Computed values

At the r²SCAN level, zinc blende indium monoarsenide shows a bulk modulus B_0 of 57 GPa. Experiment gives InAs (F-43m) a bulk modulus of 58 GPa.